Calculated properties

AuSiTe [No. 60], ISPIN = 1; r2SCAN+rVV10; volume: 24.8 A^3/atom
Cu3Sb2 [No. 147]; r2SCAN+rVV10; volume: 18.6 A^3/atom
PdAgGa2 [No. 11]; r²SCAN; volume: 16.6 A^3/atom
Sr3Al5P [No. 59]; r²SCAN; volume: 25.5 A^3/atom
Sr2Lu2O5 [No. 55], ISPIN = 1; r²SCAN; volume: 14.9 A^3/atom
PNTe [No. 1]; r2SCAN+rVV10; volume: 19.7 A^3/atom
NbRuS4 [No. 166]; r2SCAN+rVV10; volume: 18.9 A^3/atom
Cr3Pd [No. 223]; r²SCAN; volume: 14.4 A^3/atom
HfRhAs [No. 62]; r²SCAN; volume: 16.2 A^3/atom
CaTh2Sc [No. 59]; r²SCAN; volume: 32.5 A^3/atom
ScCrF6 [No. 225]; r2SCAN+U; volume: 15.0 A^3/atom
YPtCrO5 [No. 19]; r2SCAN+U; volume: 11.0 A^3/atom
CuVO4 [No. 11]; r2SCAN+U; volume: 11.1 A^3/atom
Ti2Nb3C [No. 2]; r²SCAN; volume: 15.6 A^3/atom
GeTeS [Cc]; r2SCAN+rVV10; volume: 30.9 A^3/atom
CoMnF6 [P-1]; r2SCAN+U; volume: 14.6 A^3/atom
ordered Sn0.75Si0.25 [No. 2], ISPIN = 1; r²SCAN; volume: 31.1 A^3/atom
Ti5Co2Pd13 [P4/m]; r²SCAN; volume: 14.4 A^3/atom
triphosphorus pentanitride [No. 33]; r²SCAN; volume: 11.5 A^3/atom [observed: P3N5 (Imm2): volume = 9.25 Å³/atom (diffraction)]
Y2MgSiO6 [No. 4]; r2SCAN+U; volume: 12.3 A^3/atom
Mn2Pd4As [No. 115]; r²SCAN; volume: 15.9 A^3/atom
scandium nickel borocarbide [No. 139]; r²SCAN; volume: 10.0 A^3/atom
LaYMgO4 [No. 57]; r²SCAN; volume: 13.3 A^3/atom
Pb2TiO6 [No. 60]; r2SCAN+rVV10; volume: 12.4 A^3/atom
Ga2SiO5 [No. 2]; r²SCAN; volume: 10.0 A^3/atom
U2TiC2 [No. 12]; r²SCAN; volume: 13.6 A^3/atom
InAlSe2S [P61]; r2SCAN+rVV10; volume: 25.1 A^3/atom
W4Ge3 [No. 139]; r²SCAN; volume: 15.2 A^3/atom
Li2AuBi [Pnma]; r2SCAN+D4; volume: 19.0 A^3/atom [observed: Li2AuBi (F-43m): volume = 18.38 Å³/atom (diffraction)]
Sc3GaO4 [No. 148]; r²SCAN; volume: 13.1 A^3/atom
AgAsS [No. 62]; r2SCAN+rVV10; volume: 23.0 A^3/atom
LiGaGe3 [No. 26]; r²SCAN; volume: 19.6 A^3/atom